| compound | space group | system | functional | remark | result | measured |
|---|---|---|---|---|---|---|
| HfZrTa2Se8 | P2/m | - | r2SCAN+D3(BJ) | - | near-Fermi-level density of states (DOS, window half-width ≈ 0.4 eV) 0.381 states/eV per atom | - |
| WCr₃O₁₂ | Pmm2, No. 25 | fixed WRe₃O₁₂ cell | DFT-LDA | - | near-Fermi-level density of states (DOS, window half-width ≈ 0.4 eV) 0.209 states/eV per atom; largest local magnetic moment (spin contribution) 0.000 μ_B | - |
| Y₂Bi₂AsCl | P3m1, No. 156 | - | r2SCAN+D3(BJ) | - | near-Fermi-level density of states (DOS, window half-width ≈ 0.4 eV) 0.654 states/eV per atom | - |
| HfZr₂VN₄ | Pmm2, No. 25 | spin polarization neglected | DFT (PBE) | - | near-Fermi-level density of states (DOS, window half-width ≈ 0.4 eV) 0.501 states/eV per atom; ΔE with respect to the FM-initialized state 85.06 meV per V atom | - |
| Ba₈Bi₂AsP | Amm2, No. 38 | - | PBEsol+D3(BJ) | - | near-Fermi-level density of states (DOS, window half-width ≈ 0.4 eV) 0.614 states/eV per atom | - |
| Zr₃CN₂ | C2/m, No. 12 | - | DFT (PBEsol) | - | near-Fermi-level density of states (DOS, window half-width ≈ 0.4 eV) 0.274 states/eV per atom | - |
| fcc Co | - | spins antiparallel between neighbouring (001) planes | r2SCAN meta-GGA | - | near-Fermi-level density of states (DOS, window half-width ≈ 0.4 eV) 1.781 states/eV per atom; largest local magnetic moment (spin contribution) 1.250 μ_B | Co (cubic close-packed (fcc), nanocrystalline, Fm-3m): ordered moment 1.8 μB (film, 21.6 nm, for Co, 300 K, SQUID magnetometry) |
| MoReS4 | P-3m1 | - | PBE+D3(BJ) | - | near-Fermi-level density of states (DOS, window half-width ≈ 0.4 eV) 0.454 states/eV per atom | - |
| ordered PtGe₀.₁₂₅Si₀.₈₇₅ | Cm, No. 8 | fixed Ni₈GeSi₇ cell | DFT (PBE) | - | near-Fermi-level density of states (DOS, window half-width ≈ 0.4 eV) 0.212 states/eV per atom | - |
| TiRuIr2O8 | Cmm2 | +1.6% uniaxial strain along [010], other dimensions held | SCAN | - | near-Fermi-level density of states (DOS, window half-width ≈ 0.4 eV) 0.457 states/eV per atom | - |
| Ti₃ZrNb₂N₆ | P3m1, No. 156 | at a pressure of 8 GPa | DFT (PBE) | - | near-Fermi-level density of states (DOS, window half-width ≈ 0.4 eV) 0.425 states/eV per atom | - |
| VFe₆Co₅ | Cmmm, No. 65 | shear strain of +2.25% between the [100] and [010] directions | WC | doubtful | near-Fermi-level density of states (DOS, window half-width ≈ 0.4 eV) 0.771 states/eV per atom; spin polarization near the Fermi level -44.09 %; largest local magnetic moment (spin contribution) 2.789 μ_B | - |